Task: estimate the r²SCAN result for Co3 Ge1 Zn2 (space group No. 164).
Answer: electronic DOS in a window of about ±0.2 eV centered on the Fermi energy 0.373 states/eV per atom

Q: What does r²SCAN give for In1 P1 Ru2 (space group No. 63)?
A: The electronic DOS in a window of about ±0.2 eV centered on the Fermi energy is 0.452 states/eV per atom.

Task: estimate the GGA-PBEsol result for Mo3AlC2 (space group P63/mmc) (on the lattice of Mo3GaC2).
Answer: bulk modulus B_0 240 GPa

Q: What does MACE-MPA-0 (machine-learned potential) give for PbSn4O9 (space group C2)?
A: The E_f is -1.61 eV atom⁻¹.

Q: What does r²SCAN give for CdPb4S5 (space group I4/mmm) (+1% uniaxial strain along [100])?
A: The reciprocal of the direction-averaged inverse hole effective mass is 0.259 mₑ, the E_strained − E_unstrained is 0.458 meV per atom and the uniaxial stress (+ tensile, − compressive) is 0.618 GPa.

Task: estimate the PET-OMat-S (machine-learned potential) result for In1 Sc1 Se4 Tl2 (space group No. 10).
Answer: bulk modulus B_0 41 GPa

Q: What does r2SCAN+rVV10 give for ordered Si₀.₃Ge₀.₇ (space group No. 119)?
A: The calculated bandgap is 0.53 eV.

Task: estimate the GGA-PBEsol result for La1 Li1 Ni1 Si1 (space group No. 216).
Answer: E_f -0.43 eV atom⁻¹

Q: What does SevenNet-0 (machine-learned potential) give for Cd3 Hg1 S5 Zn1 (space group No. 160)?
A: The Hill shear modulus is 15.38 GPa, the Young's modulus (Voigt–Reuss–Hill average) is 42.18 GPa, the stiffness matrix element C11 is 78.79 GPa, the stiffness matrix element C12 is 43.94 GPa, the stiffness matrix element C13 is 38.44 GPa and the stiffness matrix element C33 is 92.95 GPa.

Q: What does r²SCAN give for Ga3 Li1 (space group No. 221)?
A: The electronic DOS in a window of about ±0.4 eV centered on the Fermi energy is 0.279 states/eV per atom and the max. Γ phonon freq. (computed cell) is 317.5 1/cm.

Task: estimate the MACE-MPA-0 (machine-learned potential) result for Al3 As3 Ga4 Sb4 (space group No. 160).
Answer: bulk modulus B_0 54 GPa

Task: estimate the r²SCAN result for Co1 Rh1 Si1 Ti1 (space group No. 65) (+1% (001) biaxial strain).
Answer: largest Ti–ligand distance in the first coordination shell 2.864 Å and strain perpendicular to the (001) plane -0.623 %

Q: What does HSE12 give for AsF₃ (arsenic trifluoride) (space group No. 173) (pressure: 4 GPa)?
A: The calculated lowest direct band-gap energy E_dir is 7.742 eV.

Task: estimate the PET-OMAD-S+D3(BJ) (machine-learned potential) result for wurtzite zinc telluride (space group No. 186) (-1% axial strain in the [11-20] direction).
Answer: atomic volume 26.9 Å3/atom
Experiment gives unstrained ZnTe (P63mc) a volume of 27.59 Å³/atom (diffraction).

Q: What does BLYP give for Cr1 Fe1 V2 (space group No. 225)?
A: The electronic DOS in a window of about ±0.2 eV centered on the Fermi energy is 0.644 states/eV per atom.

Q: What does r2SCAN+SOC give for Hf6SnBi2 (space group P-62m) (P-62m order with 42% unlike pairs)?
A: The calculated bandgap is 0.00 eV.

Task: estimate the GGA-PBEsol result for Ga1 Hf3 N2 (space group No. 71).
Answer: atomic volume 13.9 Å3/atom

Q: What does GFN1-xTB (tight binding) give for SnGeSi6 (space group C2) (C2 order)?
A: The atomic volume is 23.3 Å3/atom.

Task: estimate the HSE result for Ag1 Co1 (space group No. 166) (non-spin-polarized) (remark: doubtful: it includes the strain energy of another functional's geometry).
Answer: energy difference ΔE relative to the calculation started from ferromagnetic (FM) order 1698 meV per Co atom

Task: estimate the HSE12s result for LaBi (space group Pm-3m).
Answer: electronic DOS in a window of about ±0.2 eV centered on the Fermi energy 0.610 states/eV per atom and Fermi velocity averaged over the Fermi surface 3.933 10⁵ m/s

Q: What does HSE give for Ca1 Si2 Zn2 (space group No. 139) (remark: doubtful: it includes the strain energy of another functional's geometry)?
A: The E_f is -0.28 eV atom⁻¹.

Q: What does MS-PBEl give for Hf3 O8 Si1 (space group No. 121)?
A: The E_f is -3.26 eV atom⁻¹.

Q: What does HSE06+D3(BJ) give for C4H3BrN2 (space group P21/c) (at 4 GPa)?
A: The calculated bandgap is 4.17 eV.

Task: estimate the DD-r2SCANH result for Ba1 H4 O4 P2 (space group No. 68) (+0.5% axial strain in the [001] direction).
Answer: calculated lowest direct band-gap energy E_dir 8.533 eV